Simulation summary

compound & space group & method & result & measured \\
\hline
hexagonal Cu$_{3}$Co & #187 & EAM (force field) & G$_{VRH}$ 51.13 GPa; isotropic Young's modulus in the Voigt–Reuss–Hill (VRH) scheme 136.4 GPa; C$_{11}$ 225.2 GPa; C$_{12}$ 120.6 GPa; C$_{13}$ 74.18 GPa; C$_{33}$ 243.2 GPa & - \\
rock salt germanium telluride & - & r2SCAN & G$_{VRH}$ 45.48 GPa; isotropic Young's modulus in the Voigt–Reuss–Hill (VRH) scheme 105.7 GPa; C$_{11}$ 158.9 GPa; C$_{12}$ -1.13 GPa; C$_{44}$ 30.57 GPa & GeTe (R3m): shear modulus 20 GPa (resonant ultrasound spectroscopy at room temperature), Young's modulus 50.9 GPa (resonant ultrasound spectroscopy at room temperature) \\